Computed values

Q: What does r2SCAN+U give for CoNb2O6 in P42/mnm?
A: The Néel temperature is 0.89 K, the mean-field transition temperature TMF is 13 K and the θCW is -9.3 K.
Experiment gives CoNb2O6 (Pbcn) a Néel temperature of 2.95 K (into an incommensurate spin-density wave).

Task: estimate the r²SCAN result for Sc2Pt in Pnma.
Answer: imaginary part of the dielectric constant due to interband transitions at 3 eV 9.2 and imaginary part of the dielectric constant due to interband transitions at 5 eV 10

Task: estimate the r²SCAN result for YSc3Ir2 in Pmc21.
Answer: density ρ 8.04 g/cm³

Task: estimate the r²SCAN result for Gd2Ge2O7 in P-1.
Answer: average Bader volume per Gd atom 14.4 Å3, average Bader volume per Ge atom 7.8 Å3 and average Bader volume per O atom 14.3 Å3

Q: What does r²SCAN give for TlYBi2O6 in R3?
A: The minimum Tl–O interatomic distance is 2.20 Å, the minimum Y–O interatomic distance is 2.21 Å and the minimum Bi–O interatomic distance is 2.22 Å.

Task: estimate the r²SCAN result for AgIr5S8 in F-43m.
Answer: real part of the relative permittivity at 633 nm 10 and ε2 at 633 nm 9.4

Task: estimate the r²SCAN result for Sr3Bi2V3O14 in P-1.
Answer: calculated bandgap 0.00 eV

Task: estimate the r2SCAN+rVV10 shifted to the HSE06 gap result for LiSrInAs2 in C2/m.
Answer: calculated absorption onset relative to the band gap 0.35 eV, energy at which direct absorption first reaches 10 per micrometre 2.18 eV, coefficient of direct absorption for 589 nm light 9.5 per μm and photovoltaic efficiency limit of a 0.5 μm film from direct optical transitions 20.4 %

Q: What does r2SCAN+rVV10 give for Ba2Ca2Bi3 in C2/m?
A: The m*_DOS (electrons) is 1.2 m0, the conduction-band effective DOS at 300 K is 3.2e+19 cm^-3, the ΔE to next CB is 0.39 eV, the hole effective mass mp* is 0.88 m0, the valence band DOS mass is 1.7 m0 and the NV (300 K) is 5.6e+19 cm^-3.

Task: estimate the r²SCAN result for CuGa(SO4)2 in C2/m.
Answer: electron effective mass 0.55 m0

Task: estimate the r²SCAN result for Mn3Co3Si2 in R3m.
Answer: worst-axis ρ0λ 41.8 ×10⁻¹⁶ Ω m² and spin polarization P of the electric current 100 %

Q: What does r2SCAN+rVV10 give for KCeAuTe3 in P21/m?
A: The bandgap calculated with spin–orbit coupling (SOC) is 0.00 eV.